Calculated properties

Calculations on OsZrSe (#216) with r²SCAN+rVV10 yield a bulk modulus of 163 GPa.
Calculations on TaPdKSe$_3$ (#63) with optB86b-vdW yield a formation energy of -0.8 eV per atom.
Calculations on AlGaLu$_2$O$_6$ (#14) with a calculation of Eu²⁺'s light (r²SCAN+U ΔSCF and a learned potential's force constants) yield a width of Eu²⁺'s emission band at 300 K of 418 meV.
Calculations on Te$_5$O$_4$F$_{22}$ (#139) with r²SCAN yield a formation energy of -2.0 eV per atom.